monoclinic Hf$_6$C$_5$O (C2/m)
functional: DFT-r2SCAN
atomic volume: 12 Å³ per atom

orthorhombic Cs$_2$K$_2$MgIn$_2$As$_4$ (Pbcm)
functional: r2SCAN+rVV10
atomic volume: 33 Å³ per atom

tetragonal KTl$_5$In$_6$Se$_{12}$ (P4/nbm)
functional: r2SCAN+rVV10
atomic volume: 28 Å³ per atom

Sm4Re3Al5 (C2221)
functional: DFT-PBEsol
atomic volume: 20 Å³ per atom

tetragonal GeSi (I$\bar{4}$m2)
functional: DFT-r2SCAN
atomic volume: 21 Å³ per atom

tetragonal CrFe$_3$As$_4$ (P$\bar{4}$2m)
functional: DFT-r2SCAN
atomic volume: 21 Å³ per atom

tetragonal TiTa$_3$Al$_8$ (P4/mmm)
functional: DFT-r2SCAN
atomic volume: 16 Å³ per atom

cubic monocalcium gallate (Fd$\bar{3}$m)
functional: DFT-r2SCAN
atomic volume: 12 Å³ per atom
expt.: CaGa2O4 (P21/c): volume 13.29 Å³/atom (diffraction)

trigonal SrAl$_4$O$_6$ (P$\bar{3}$1c)
functional: DFT-r2SCAN
atomic volume: 12 Å³ per atom

hexagonal Zr$_5$C$_2$Te$_3$ (P$\bar{6}$m2), no spin
functional: DFT-r2SCAN
atomic volume: 19 Å³ per atom

trigonal SnSb$_2$ (P$\bar{3}$m1)
functional: r2SCAN+rVV10
atomic volume: 29 Å³ per atom

hexagonal molybdic oxide (P6$_3$)
functional: r2SCAN+U
atomic volume: 15 Å³ per atom
expt.: MoO3 (Pnma): volume 12.69 Å³/atom (diffraction)

LiP3 (I212121)
functional: r2SCAN+rVV10
atomic volume: 20 Å³ per atom

triclinic GeMo$_{31}$O$_{47}$N (P1)
functional: r2SCAN+U
atomic volume: 12 Å³ per atom

cubic GeSi$_7$ (I2$_1$3)
functional: r2SCAN+rVV10
atomic volume: 20 Å³ per atom

Ti11Ta9Ge6C16Sb2 (R-3m)
functional: DFT-PBEsol
atomic volume: 13 Å³ per atom

monoclinic GaAlTe$_3$ (Cm)
functional: DFT-HSE06
atomic volume: 32 Å³ per atom

tetragonal RbCuTe (P4/nmm)
functional: r2SCAN+rVV10
atomic volume: 29 Å³ per atom

triclinic Ga$_{20}$Nb$_4$PO$_{39}$N (P1)
functional: DFT-r2SCAN
atomic volume: 11 Å³ per atom

hexagonal WMoSe$_4$ (P$\bar{6}$m2)
functional: r2SCAN+rVV10
atomic volume: 21 Å³ per atom

orthorhombic Ba$_6$Bi$_3$O (Cmc2$_1$)
functional: r2SCAN+rVV10
atomic volume: 45 Å³ per atom

monoclinic Se$_8$S (C2)
functional: r2SCAN+rVV10
atomic volume: 27 Å³ per atom

tetragonal MgHfN$_2$ (I4$_1$/amd)
functional: r2SCANh
atomic volume: 11 Å³ per atom

Ag7(SeO4)4 (Pm)
functional: DFT-r2SCAN
atomic volume: 15 Å³ per atom

hexagonal CaPd$_3$AlSi (P$\bar{6}$m2)
functional: DFT-r2SCAN
atomic volume: 17 Å³ per atom

rhombohedral ScInSe$_3$ (R3m)
functional: r2SCAN+rVV10
atomic volume: 25 Å³ per atom

tetragonal CdNi$_4$O$_5$ (P4/nmm)
functional: r2SCAN+U
atomic volume: 10 Å³ per atom

orthorhombic copper(II) metasilicate (Pmma)
functional: r2SCAN+U+rVV10
atomic volume: 13 Å³ per atom
expt.: CuSiO3 (R-3): volume 15.50 Å³/atom (diffraction)

TaSiSe (P4/nmm)
functional: r2SCAN+rVV10
atomic volume: 18 Å³ per atom

K6Ir2O9 (Cmcm)
functional: DFT-r2SCAN
atomic volume: 18 Å³ per atom

monoclinic Cs$_3$Ta$_2$As$_4$O$_{12}$Cl (P2$_1$/c)
functional: DFT-r2SCAN
atomic volume: 20 Å³ per atom

tetragonal Na$_2$Ni$_2$Rh$_2$AlSi$_3$ (P4mm)
functional: r2SCAN+rVV10
atomic volume: 16 Å³ per atom